{"compound": "Fr2AgCl4", "space_group": "P4/mmm", "method": "HSE06", "calculated smallest valence-to-conduction band separation at the same k-point [eV]": 1.73, "bandgap calculated with spin–orbit coupling (SOC) [eV]": 1.71}
{"compound": "K2PbBi2O6", "space_group": "C2/m", "method": "HSE06", "calculated smallest valence-to-conduction band separation at the same k-point [eV]": 2.55, "bandgap calculated with spin–orbit coupling (SOC) [eV]": 2.31, "calculated lowest direct bandgap including spin-orbit interaction [eV]": 2.31}
{"compound": "RbTl2InCl4", "space_group": "P2/m", "method": "r2SCAN+rVV10", "calculated smallest valence-to-conduction band separation at the same k-point [eV]": 2.27, "bandgap calculated with spin–orbit coupling (SOC) [eV]": 2.12}
{"compound": "Na3U2VSe6", "space_group": "C2/m", "method": "HSE06", "calculated smallest valence-to-conduction band separation at the same k-point [eV]": 0.79}
{"compound": "SrGeRuO6", "space_group": "P-31c", "method": "HSE06", "calculated smallest valence-to-conduction band separation at the same k-point [eV]": 1.73}
{"compound": "YMgNpO6", "space_group": "P-31c", "method": "HSE06", "calculated smallest valence-to-conduction band separation at the same k-point [eV]": 2.94, "bandgap calculated with spin–orbit coupling (SOC) [eV]": 2.61, "calculated lowest direct bandgap including spin-orbit interaction [eV]": 2.61}
{"compound": "Na3Sr2TcO6", "space_group": "C2/m", "method": "HSE06", "calculated smallest valence-to-conduction band separation at the same k-point [eV]": 1.93}
{"compound": "In2Cr3O8", "space_group": "C2/m", "method": "HSE06", "calculated smallest valence-to-conduction band separation at the same k-point [eV]": 0.87}
{"compound": "YSF", "space_group": "Pnma", "method": "r²SCAN", "calculated smallest valence-to-conduction band separation at the same k-point [eV]": 3.78}
{"compound": "Rb2NaCaBr5", "space_group": "Cmc21", "method": "HSE06", "calculated smallest valence-to-conduction band separation at the same k-point [eV]": 5.36, "bandgap calculated with spin–orbit coupling (SOC) [eV]": 5.20, "calculated lowest direct bandgap including spin-orbit interaction [eV]": 5.20}
{"compound": "Cs2NiF6", "space_group": "Fm-3m", "method": "HSE06", "calculated smallest valence-to-conduction band separation at the same k-point [eV]": 4.73, "bandgap calculated with spin–orbit coupling (SOC) [eV]": 4.60}
{"compound": "NiMn2Cl6", "space_group": "C2/m", "method": "HSE06", "calculated smallest valence-to-conduction band separation at the same k-point [eV]": 3.78}
{"compound": "calcite-type InBO3", "method": "HSE06", "calculated smallest valence-to-conduction band separation at the same k-point [eV]": 5.19, "bandgap calculated with spin–orbit coupling (SOC) [eV]": 4.70, "measured": "band gap 5.4 eV (powder)"}
{"compound": "C7H4ClFO", "space_group": "P21/c", "method": "HSE06", "calculated smallest valence-to-conduction band separation at the same k-point [eV]": 4.15, "bandgap calculated with spin–orbit coupling (SOC) [eV]": 4.11}
{"compound": "LiAlAs2O7", "space_group": "C2", "method": "GW (G₀W₀@r2SCAN)", "calculated smallest valence-to-conduction band separation at the same k-point [eV]": 6.99, "QP weight at the VBM": 0.79, "quasiparticle weight at the conduction band minimum": 0.84, "bandgap calculated with spin–orbit coupling (SOC) [eV]": 6.95, "calculated lowest direct bandgap including spin-orbit interaction [eV]": 6.99}
{"compound": "BaCrN2", "space_group": "Cmce", "method": "HSE06", "calculated smallest valence-to-conduction band separation at the same k-point [eV]": 0.75}
{"compound": "LiAcOS", "space_group": "P4/nmm", "method": "HSE06", "calculated smallest valence-to-conduction band separation at the same k-point [eV]": 4.19, "bandgap calculated with spin–orbit coupling (SOC) [eV]": 4.09, "calculated lowest direct bandgap including spin-orbit interaction [eV]": 4.09}
{"compound": "Rb2Cu3PdF12", "space_group": "R-3m", "method": "HSE06", "calculated smallest valence-to-conduction band separation at the same k-point [eV]": 3.15}
{"compound": "TlCdBr3", "space_group": "Pnma", "method": "HSE06", "calculated smallest valence-to-conduction band separation at the same k-point [eV]": 3.64, "bandgap calculated with spin–orbit coupling (SOC) [eV]": 3.29, "calculated lowest direct bandgap including spin-orbit interaction [eV]": 3.55}
{"compound": "IrSiTe", "space_group": "P21/c", "method": "GW (G₀W₀@r2SCAN)", "calculated smallest valence-to-conduction band separation at the same k-point [eV]": 1.68, "QP weight at the VBM": 0.78, "quasiparticle weight at the conduction band minimum": 0.78, "bandgap calculated with spin–orbit coupling (SOC) [eV]": 1.44, "calculated lowest direct bandgap including spin-orbit interaction [eV]": 1.66}
{"compound": "Mg3MoN4", "space_group": "C2/m", "method": "HSE06", "calculated smallest valence-to-conduction band separation at the same k-point [eV]": 3.22, "bandgap calculated with spin–orbit coupling (SOC) [eV]": 2.71}
{"compound": "CsTi5Se8", "space_group": "C2/m", "method": "HSE06", "calculated smallest valence-to-conduction band separation at the same k-point [eV]": 0.81}
{"compound": "C2H2O4", "space_group": "P21/c", "method": "HSE06", "calculated smallest valence-to-conduction band separation at the same k-point [eV]": 5.21, "bandgap calculated with spin–orbit coupling (SOC) [eV]": 4.98}
{"compound": "K2AgSnF8", "space_group": "P-1", "method": "HSE06", "calculated smallest valence-to-conduction band separation at the same k-point [eV]": 3.05, "bandgap calculated with spin–orbit coupling (SOC) [eV]": 3.00}